formula & space group & functional & elastic constant C$_{33}$ [GPa] & elastic constant C$_{44}$ [GPa] & elastic constant C$_{66}$ [GPa] & measured \\
\hline
PtAs$_2$ & Pa$\bar{3}$, cubic & LDA & 342 & 77.7 & 77.7 & - \\
calcite-type CdCO$_3$ & - & HSE06+D3 & 108 & 37.5 & 48.7 & - \\
sillenite Bi$_{12}$TiO$_{20}$ & - & HSEsol & 135 & 25.4 & 25.4 & C44 = 25 GPa (295 K, piezoelectric resonance) \\
beta-PdH & - & SCAN & 220 & 64.0 & 64.0 & - \\
GdFeO3-type YTiO$_3$ & - & HSEsol & 304 & 75.1 & 99.5 & - \\
α-Cr$_2$O$_3$ & - & PBE0 & 371 & 163 & 115 & C33 = 362 GPa (eskolaite, 298 K), C44 = 159 GPa (single crystal) \\
perovskite NaMgF$_3$ & Pnma, orthorhombic & r²SCANh & 131 & 42.6 & 49.2 & - \\
CeCu₂Si₂ & I4/mmm, #139 & RPBE & 175 & 87.8 & 61.6 & - \\